Simulation summary

With PBE, we obtain for PbTa₂SiC₂Ge₂ in P2 an average nearest-neighbor distance around Si (CN = 2) of 1.889 Å and an average nearest-neighbor distance around Ta (CN = 2) of 2.031 Å.
Calculations on the (100) surface of BaLi₂GeS₄ in I-42m (16.7 Å thick layer) with HSE06@PBE yield an ionization potential of 6.82 eV.
With RPBE, we obtain for the (11-20) surface of ordered In₀.₅Ga₀.₅Sb in P3m1 (8.9 Å thick layer) an EA of 3.67 eV.
Calculations on the (100) surface of GeSc2SeTe3 in Imm2 (8.6 Å film) with PW91 yield an ionization potential of 4.64 eV.
Calculations on the (10-10) surface of Zr₂NbN₃ in P-3m1 (11.1 Å thick layer) with PBE yield a calculated band-gap energy of 0.00 eV.
With PET-MAD-S 1.6 (machine-learned potential), we obtain for the (001) surface of Hf₃S₄ in C2/m (11.2 Å thick layer) a surface energy σ of 0.57 J/m².
With PBEsol, we obtain for the (11-20) surface of NaAgClBr in R3m (4.1 Å thick layer) a surface energy σ of 0.21 J/m².
Calculations on Ni₃Zn₃Ge₂ in Pmm2 with r²SCAN yield a mean density of states in a window of roughly ±0.4 eV centred on EF of 0.402 states/eV per atom.
Calculations on the (010) surface of ZnSnAsP in Cc (8.1 Å thick layer) with WC yield an ionization potential of 4.99 eV.
With HSE06, we obtain for Ta_W in ordered W₀.₅Mo₀.₅O₃ in Pm (1 in every 4 substituted) a calculated ε(lowest unoccupied) − ε(highest occupied) of 1.857 eV, a net spin magnetization integrated over the cell of 1 μ_B and a maximum site-projected spin moment of 0.671 μ_B.
Calculations on SnSi₂Ge₃ in P3m1 with PBEsol yield an incompressibility of 69 GPa.
Calculations on N_O (next to 2 Sn) in Ba₂SnTiO₆ in P4mm (1 in every 24 substituted) with PBE yield a net spin magnetization integrated over the cell of 1 μ_B.
Calculations on a neutral P-on-Al antisite (3-fold site) in Al2NP in P3m1 (36-atom cell) with PBE yield an average displacement of first-nearest-neighbor atoms away from the defect site of 0.420 Å and a maximum host-atom displacement of 0.538 Å.
With AM05, we obtain for neutral V_Si (site 2 of 2) in α-Si₃N₄ (28 atoms per supercell) a calculated widest band gap in the vicinity of the Fermi level of 3.520 eV and a calculated ε(lowest unoccupied) − ε(highest occupied) of 0.000 eV. In the lab, undoped Si3N4 (P31c) shows an optical gap of 5.6 eV (powder, diffuse reflectance edge).
Calculations on hcp Ti (with +1.6% equibiaxial strain applied parallel to (0001)) with PBEsol yield a mean density of states in a window of roughly ±0.4 eV centred on EF of 1.217 states/eV per atom.
Calculations on the (11-20) surface of ordered Ga₀.₈Al₀.₂P in R3m (3.9 Å thick layer) with r²SCAN yield an EA of 3.67 eV.
Calculations on neutral Liᵢ in YScAl₄N₆ in Cm (36-atom supercell, referenced to the pure elements) with RPBE (remark: doubtful: it includes the strain energy of another functional's geometry) yield a formation energy E_f of 2.50 eV.
Calculations on a 2D sheet of FeBi₂Se₄ in R-3m (1 monolayer) with LDA yield a ΔEf of -0.17 eV per atom.
Calculations on ordered PbSe₀.₇₅S₀.₂₅ in Pm-3m with MACE-MPA-0 (machine-learned potential) yield a V/N of 29.5 Å³/atom.
With r²SCAN, we obtain for the (111) surface of Al in Fm-3m (6.9 Å thick layer) a surface energy σ of 0.88 J/m². Experiment gives Al (Fm-3m) a mean surface energy of 1.08 J/m² (polycrystal).
Calculations on Ga₂AlNAs₂ in I-4m2 with HSE06 yield a calculated smallest direct gap of 0.602 eV.
With rev-vdW-DF2, we obtain for PbSnO₂ in P4mm a lattice parameter a of 3.921 Å, a c of 4.939 Å, a mass per unit volume of 7.828 g/cm^3, a mean nearest-neighbor separation of 2.259 Å and an average interlayer distance d of 4.939 Å.
With PBEsol, we obtain for CoNiSi2 in Pmc21 a lattice parameter a of 3.105 Å, a b of 5.750 Å, a c of 5.194 Å, a mass per unit volume of 6.224 g/cm^3, a mean nearest-neighbor separation of 2.256 Å and a shortest interatomic distance of 2.240 Å.
Calculations on neutral Vac_V in NbVO₅ in Cc (28 atoms per supercell) with PBE yield a net spin magnetization integrated over the cell of 0.999 μ_B and a maximum site-projected spin moment of 0.426 μ_B.